Computed values

ZrMnRbF7 [Cmcm]
functional: r2SCAN+U
cell volume per atom: 15.2 Å³/atom
experiment: ZrMnRbF7 (P21/m): volume 15.07 Å³/atom (293 K, diffraction)

BaLaAuSeS2 [Cmcm], electrons
functional: r2SCAN + SOC
(PF/τ)_max (300 K): 7.9 ×10¹⁰ W/(m K² s)
(PF/τ)_max (600 K): 21 ×10¹⁰ W/(m K² s)
(PF/τ)_max (900 K): 32 ×10¹⁰ W/(m K² s)